SrMoTeO$_6$ in No. 113 by DFT (r2SCAN) -> formation energy -2.10 eV per atom
Ba$_2$InO$_3$Br in No. 194 by DFT (r2SCAN) -> volume 22.8 Å³ per atom
Gd$_2$Rh$_3$Si$_5$ in No. 72 by DFT (r2SCAN) -> magnetic moment 0.00 μB per atom
CeLuPaO$_6$ in No. 164 by r2SCAN+U -> density 8.93 g/cm³, energy above competing phases 138 meV/atom
HgPdI$_3$ in No. 2 by vdW-DF3-opt2 -> magnetic moment 0.00 μB per atom
BiInSe$_3$ in No. 160 by r2SCAN+rVV10 -> volume 27.2 Å³ per atom
Tl$_7$Fe$_2$O$_2$Cl$_8$ in No. 123 by DFT (r2SCAN) -> formation energy -1.19 eV per atom
B2O3 in P32 by hybrid DFT (HSE06) -> theoretical least direct gap 10.54 eV, density 3.16 g/cm³; vs lab value: B2O3 (amorphous): density = 1.8 g/cm³ (ambient conditions)
ScAg$_4$ in No. 87 by DFT (r2SCAN) -> shear modulus 39 GPa, Young's modulus 105 GPa
CuGaTeI in No. 156 by r2SCAN+rVV10 -> formation energy -0.29 eV per atom
LaNiAm$_2$O$_6$ in No. 10 by DFT (r2SCAN) -> formation energy -2.85 eV per atom
Ag$_2$TeBr$_6$ in No. 148 by r2SCAN+D4 -> volume 29.6 Å³ per atom
hexagonal perovskite RbCoCl$_3$ in No. 194 by r2SCAN+U -> volume 25.7 Å³ per atom
Li13Al2Si2 in R-3m by DFT (PBE) -> volume 15.9 Å³ per atom
dolomite (CaMg(CO$_3$)$_2$) by hybrid DFT (HSE06) (remark: without LO-TO splitting) -> highest zone-center phonon 1492 cm⁻¹; vs lab value: highest zone-centre phonon = 1441 cm⁻¹ (295 K, Raman)
Sm$_3$CSb in No. 221 by DFT (PBEsol) (remark: 4f levels left out) -> theoretical band gap 0.00 eV